DFT results

Within B3PW91, aluminum niobate (F4̄3m, cubic) is found to have a calculated energy band gap of 6.9 eV.
NaHSe (I4mm) was studied in GLLB-SC (remark: doubtful), where its hole effective mass m_h* harmonically averaged over directions equals 0.859 m_e.
ZnGa2Se2 (R-3m) was studied in PET-OMat-S (machine-learned potential), where its formation energy per atom equals -0.3 eV atom⁻¹.
AlGa₂BSb₄ (I4̄2m, tetragonal) was studied in PET-OMAD-S (machine-learned potential), where its bulk modulus B_0 equals 58 GPa.
IrTlTe₂ (P3̄m1, trigonal) was studied in SG4, where its elastic constant C13 equals 36.84 GPa, its elastic constant C33 equals 71.90 GPa, its elastic constant C44 equals 22.23 GPa, its VRH Poisson's ratio equals 0.319, its aggregate compressional wave velocity V_P equals 2.937 km s⁻¹ and its shear sound speed (polycrystalline) equals 1.515 km s⁻¹.
Within SevenNet-0 (machine-learned potential), Cs3OI (Pm-3m) is found to have a bulk modulus B_0 of 14 GPa.
Within DFT-HSE06, NaCsTe (F-43m) is found to have a calculated energy band gap of 2.4 eV.
Within r2SCAN+rVV10, MnFrBr₂Cl (Cmcm, orthorhombic) (remark: not the ground state) is found to have an average electron effective mass of 1.46 m_e.
Within DD-RSH-CAM, ordered Cd₀.₅Hg₀.₅S (Cm, monoclinic) is found to have a calculated energy band gap of 1.5 eV.
Pd2Si (R-3m) was studied in MACE-MPA-0 (machine-learned potential), where its average volume per atom equals 15 Å3/atom. In experiments on Pd2Si (P-62m), the volume is 13.94 Å³/atom (diffraction).
Within DFT-HSE06, Pb4ZnS2Te3 (R3m) is found to have a calculated energy band gap of 1.3 eV.
InAl3P3Sb (Amm2) (on the lattice of GaAl3P3Sb) was studied in M05-2X, where its calculated energy band gap equals 2.4 eV.
Within DFT-HSE06, Zn₃CdS₂Te₂ (Pm, monoclinic) is found to have a calculated min. direct gap of 1.321 eV.
Within PET-MAD-S 1.6 (machine-learned potential), Ga₂In₂NSb₃ (P3m1, trigonal) (strained +3.6% in shear between [112̄0] and [0001]) (remark: without LO-TO splitting) is found to have an ω_max(Γ) of 521 cm-1.
LaNiAl4Ge2 (R-3m) (+2% biaxial strain in the (0001) plane, other dimensions held) was studied in v2-sregTM, where its DOS within ~0.2 eV of E_F equals 0.235 states/eV per atom.
Within DFT (LDA), SnCd₂Rb₂Te₄ (C2/m, monoclinic) is found to have a calculated min. direct gap of 1.122 eV.
BaSrTiSe4 (P21/m) was studied in DFT-PBEsol, where its hole effective mass m_h* harmonically averaged over directions equals 0.867 m_e, its G_VRH equals 9.54 GPa, its modulus of elasticity (Hill average) equals 26.04 GPa, its VRH Poisson's ratio equals 0.364, its aggregate compressional wave velocity V_P equals 3.045 km s⁻¹ and its shear sound speed (polycrystalline) equals 1.407 km s⁻¹.
Within DFT-r2SCAN, Ti₄WC₅ (P6̄m2, hexagonal) is found to have a calculated energy band gap of 0.0 eV.
Ge3N4 (P31c) was studied in MACE-MPA-0+D3(BJ) (machine-learned potential), where its average volume per atom equals 13 Å3/atom.
Cu₂Ba₄Sb₃P (Cm, monoclinic) was studied in r2SCAN+rVV10, where its formation energy per atom equals -0.9 eV atom⁻¹.
Within DFT-HSE06, Co3Ir3Ni2Si4 (I-42m) is found to have an aggregate compressional wave velocity V_P of 5.513 km s⁻¹, a shear sound speed (polycrystalline) of 2.656 km s⁻¹ and a Debye temperature from elastic wave velocities of 378.2 K.
ordered CoGa₀.₅Al₀.₅ (Fm3̄m, cubic) was studied in SOGGA, where its average volume per atom equals 11 Å3/atom.
ordered Ga₀.₄Al₀.₆As (R3m, rhombohedral) was studied in GFN1-xTB (tight binding), where its bulk modulus B_0 equals 62 GPa.
AlIn₃P₂As₂ (Amm2, orthorhombic) (uniaxially strained by +1% along [001]) was studied in PET-OMAD-S (machine-learned potential), where its average volume per atom equals 25 Å3/atom.
CrB-type VB (Cmcm) (-1.2% biaxial strain in the (100) plane) was studied in PET-OMAD-S (machine-learned potential), where its ΔE vs. the undeformed cell equals 4.733 meV atom⁻¹ and its avg. in-plane stress (+ = tension) equals -7.248 GPa.
Within LDA (VWN), AlTiIrW (F4̄3m, cubic) (with the lattice vectors of NbIrTiAl) is found to have a DOS within ~0.2 eV of E_F of 1.365 states/eV per atom, an average Fermi velocity of 2.863 10⁵ m/s and a largest atomic spin magnetic moment of 0.000 μB.
Within DFT (LDA), Cd₃Ni₂Zr (P6/mmm, hexagonal) is found to have a formation energy per atom of 0.1 eV atom⁻¹.
Within DFT-PBEsol, SrReGe (P4/nmm) is found to have a formation energy per atom of -0.1 eV atom⁻¹.
Nb₂TaTi (F4̄3m, cubic) was studied in BEEF-vdW, where its elastic constant C44 equals 35.82 GPa, its VRH Poisson's ratio equals 0.395, its aggregate compressional wave velocity V_P equals 4.660 km s⁻¹, its shear sound speed (polycrystalline) equals 1.938 km s⁻¹ and its Debye temperature from elastic wave velocities equals 249.5 K.
AgCuFe2O4 (P-6m2) was studied in optB86b-vdW, where its net magnetization equals 0.3 μB/atom.
W₂ZrSi₂ (P4/mbm, tetragonal) was studied in DFT-r2SCAN, where its DOS within ~0.2 eV of E_F equals 0.606 states/eV per atom.
Within MACE-MPA-0 (machine-learned potential), InZnAg₂ (I4̄m2, tetragonal) is found to have a bulk modulus B_0 of 66 GPa.